DFT results

With PET-MAD-S 1.6 (machine-learned potential), we obtain for V2Zr2C3N in R-3m a volume of 11 A^3/atom.
Calculations on wurtzite AlN in P63mc with DFT (PBEsol) yield a volume of 11 A^3/atom. Experimentally, it has a volume of 10.43 Å³/atom (diffraction).
Calculations on MnTe in Cmcm (-3% [010] uniaxial strain) with DFT (PBEsol) yield a volume of 21 A^3/atom. Experiment gives unstrained MnTe (P63/mmc) a volume of 24.89 Å³/atom (diffraction).
With SevenNet-l3i5 (machine-learned potential), we obtain for TaNb5As2P4 in Imm2 (+1% biaxial strain in the (001) plane, other dimensions held) a strain energy of 4.877 meV/atom and an average of the two in-plane principal stresses (tension taken as positive) of 4.562 GPa.
With optB86b-vdW, we obtain for MnFe7B4 in Amm2 (at 2.5 GPa) a net magnetic moment μ of 1.0 μB/atom.
Calculations on Li2InFeO4 in F222 with DFT (PBE) yield a maximum atom-resolved spin moment of 3.847 μB.
With DFT (PBE), we obtain for NiAgAl2 in R3m ((0001) in-plane biaxial strain of +3%) a density of electronic states g(E) within roughly 0.2 eV on either side of the Fermi level of 0.538 states/eV per atom, a mean carrier speed at the Fermi energy of 5.341 10⁵ m/s and an average of the two in-plane principal stresses (tension taken as positive) of 4.384 GPa.
With GFN1-xTB (tight binding), we obtain for AlGa3O6 in Cm a volume of 11 A^3/atom.
Calculations on Ba2ZrSnO6 in P4/mmm (-2.4% biaxial strain in the (001) plane) with mBJ (remark: doubtful) yield a hole eff. mass (directional harmonic avg.) of 1.808 mₑ.
Calculations on Li4TiCO6 in C2 with r2SCAN+rVV10 yield a calculated bandgap energy of 4.6 eV.
With DFT (PBE), we obtain for Pb6SeS2Te3 in P31m a hole eff. mass (directional harmonic avg.) of 0.527 mₑ.
Calculations on anatase-type ZrO2 in I41/amd (-1.5% biaxial strain in the (001) plane) with DFT (PBEsol) yield a static dielectric constant κ of 14. In experiments on unstrained ZrO2 (phase not stated), the static permittivity is 25 (approximate value).
Calculations on LaYTa2O8 in P2 with SevenNet-l3i5+D3(BJ) (machine-learned potential) yield a Hill shear modulus of 63.35 GPa, a VRH Young's modulus of 165.1 GPa, a νH of 0.303, a longitudinal sound velocity vl (polycrystalline) of 5.435 km s⁻¹, an aggregate shear-wave velocity VS of 2.891 km s⁻¹ and a ΘD (elastic) of 407.9 K.
With MACE-MPA-0 (machine-learned potential), we obtain for InGaAl2O6 in R3 (remark: without LO-TO splitting) a highest Γ-point phonon frequency of 672 cm⁻¹.
Calculations on CuAu-ordered Ga2PAs in P-4m2 with PBE+SOC yield a minimum optical phonon frequency ω_min at the Γ point (imaginary modes negative) of 88.23 cm⁻¹.
Calculations on Mg2TiSiO6 in R3 (+3% [0001] uniaxial strain) with MACE-MPA-0 (machine-learned potential) yield a minimum optical phonon frequency ω_min at the Γ point (imaginary modes negative) of 203.8 cm⁻¹.
With hybrid DFT (HSE06), we obtain for AgCrMn3O8 in C2/m a maximum atom-resolved spin moment of 2.988 μB.
With DFT (PBE), we obtain for Zn2SnGeO6 in R3 (+3% biaxial strain in the (0001) plane) an out-of-plane strain ε⊥ for the (0001) orientation of -2.372 %.
With DFT (PBE), we obtain for LaLuO3 in P3m1 (+0.8% [0001] uniaxial strain) a calculated bandgap energy of 4.2 eV. Experimentally, unstrained LaLuO3 (perovskite, Pnma) has an optical gap of 5.6 eV.
With DFT (r2SCAN), we obtain for Ag2CuSn in P-6m2 (at 8 GPa) a density of electronic states g(E) within roughly 0.2 eV on either side of the Fermi level of 0.305 states/eV per atom.
With PBE+D3(BJ), we obtain for 1T-NbSe2 in P-3m1 a volume of 21 A^3/atom. In experiments on NbSe2 (P-6m2), the volume is 21.56 Å³/atom (diffraction).
With DFT (PBE), we obtain for Mg2SnSiN4 in C2 ((001) in-plane biaxial strain of +2.4%) a volume of 13 A^3/atom.
Calculations on MoP in Fm-3m with DFT (PBE) yield a density of electronic states g(E) within roughly 0.2 eV on either side of the Fermi level of 1.266 states/eV per atom and an energy per atom referenced to the WC-type structure of 672.9 meV/atom.
Calculations on Ni2V2N in P4/mmm with DFT (PBEsol) yield a mass density of 7.208 g cm⁻³, an average nearest-neighbor distance of 2.030 angstrom, a unit-cell edge length a of 3.825 angstrom, a unit-cell parameter c of 3.673 angstrom and a ⟨dNN⟩ (V site, 2-fold coordination) of 1.912 angstrom.
With DFT (PBEsol), we obtain for BaSrZr2O6 in Cmmm an E_f of -3.4 eV per atom.
Calculations on HgMgSeTe in Pmm2 with DFT (LDA) (remark: without LO-TO splitting) yield a highest Γ-point phonon frequency of 285 cm⁻¹.
Calculations on ice VIII (H2O) (+1.8% [110]/[001] shear strain) with PBE+D3(BJ) yield a hole eff. mass (directional harmonic avg.) of 3.528 mₑ, a strain energy of 0.095 meV/atom and a stress in shear of 0.257 GPa.
With hybrid DFT (HSE06), we obtain for Mg2TiGeO6 in R3 a calculated lowest direct band-gap energy E_dir of 4.891 eV.
With PBE+D3, we obtain for double perovskite Cs2CuBiCl6 (at 2 GPa) a volume of 28 A^3/atom.
With DFT (LDA), we obtain for AlBN2 in P-62m (remark: doubtful: it includes the strain energy of another functional's geometry) an E_f of -1.2 eV per atom.
Calculations on ScGe2SbTe5 in P3m1 (at 6 GPa) with DFT (LDA) yield a volume of 25 A^3/atom.
With DFT (PBEsol), we obtain for K2AuF4 in C2/m (initial structure: P2/c) a ΔE relative to C2/m of -0.01 meV/atom.